Simulation summary

* RbGaO2 [#166]: HSE06 calculated Eg^dir 4.74 eV
* Co3Si [#221]: PBE calculated band gap Eg 0.0 eV [expt.: Co3Si (phase not stated): band gap = 0 eV (metallic, no gap)]
* Cs3CdCl5 [#140]: a hybrid's calculation of manganese's light (HSE06 ΔSCF on r2SCAN+U's structure, scaled to measurement) Eem(Mn²⁺) 2.26 eV
* AcPt2Si2 [#129]: r2SCAN calculated band gap Eg 0.0 eV
* Cu3Sb4Se8 (001) surface [#6]: PBE γ_surf 0.1 J/m²
* TaOI2 (100) surface [#12]: r2SCAN+rVV10 VBM depth below vacuum 5.3 eV
* BiSnTe [#156]: r2SCAN+rVV10 mass per unit volume 7.54 g/cm^3, energy of cohesion 3.01 eV per atom
* ScPdAs (10-13) surface [#186]: r2SCAN+rVV10 γ_surf 1.4 J/m²
* TiC on 2.1 nm HfO2 and 0.5 nm SiO2, oxygen plane with 3 vacant, contact plane with 4 vacant, second plane with 2 N and 1 O: our DFT code (r2SCAN) threshold voltage -0.138 V, log₁₀ Jg -2.15 A/cm², effective workfunction 4.06 eV
* Li3Ba4PdP2 [#160]: r2SCAN ΔEf -0.8 eV per atom
* GaP, doped with 10^19.3 cm⁻³ Zn, grown at 720 °C with anion share 0.5 and 10^−1 bar of hydrogen, annealed at 550 °C: VASP (PBEsol with hybrid band edges) base-10 logarithm of the hole concentration per cm³ 18.82, acceptor transition level relative to the VBM 0.0451 eV, solid solubility as log10(atoms/cm³) 19.31, chemical potential excess over saturation -0.00195 eV
* 14-µm-thick zinc-blende BP drift layer with a doping concentration of 2×10¹⁵ cm⁻³: VASP (mBJ) voltage at breakdown 763 V, peak field Epk at the breakdown voltage 0.815 MV/cm, field at which the electron impact ionization coefficient reaches 10⁴ cm⁻¹ 1.00 MV/cm, electron drift velocity vn at electrical breakdown 1.27 10⁷ cm/s
* gallium-doped germanium with a dopant concentration of 10^19.91 cm⁻³, grown at 760 °C under a hydrogen partial pressure of 10^−1 bar and subsequently annealed at 300 °C: HSE (25% exact exchange in Si, 33% in Ge) defect energies with mass action (remark: an upper limit) log10 of the compensating charge density in cm⁻³ 12
* MoCoP (210) surface [#62]: r2SCAN γ_surf 2.0 J/m²
* CuI containing 10^17 Na atoms/cm³, grown at 350 °C and anion richness 0.7 (0 = anion-poor, 1 = anion-rich): VASP (PBEsol with hybrid band edges) base-10 logarithm of the hole concentration per cm³ 19.07, acceptor transition level relative to the VBM 0.150 eV, solid solubility as log10(atoms/cm³) 17.27, chemical potential excess over saturation -0.0338 eV
* SrMgS2 [R-3m]: r2SCAN net magnetization 0.0 μB/atom
* Ca2P2Se6 [P21/c]: PBEsol ΔSCF, scaled to measurement energy of the first 4f→5d absorption band of Ce³⁺ 2.92 eV, 5d-to-4f radiative transition energy of trivalent cerium 2.47 eV
* Li2OsO5 [I4mm]: r2SCAN with spin-orbit coupling r2SCAN overall share of conduction-band-edge spins along a single axis 50 %, valence-band-edge valley splitting calculated with r²SCAN 0.000 meV
* c-BAs: r2SCAN net magnetization 0.0 μB/atom
* M-LiTa3O8: HSE06 calculated band gap Eg 5.0 eV
* CeZr3Sb [P4/nmm]: r2SCAN+rVV10 (remark: the magnetic order is undecided) net magnetization 0.0 μB/atom
* CsBa2Au3 [#63]: PBE calculated band gap Eg 0.0 eV
* TlCa2BiO6 [R3]: r2SCAN mass per unit volume 6.87 g/cm^3, ΔE vs. competing phases 23 meV/atom, energy of cohesion 4.42 eV per atom
* LiSbO3 [#52]: r2SCAN net magnetization 0.0 μB/atom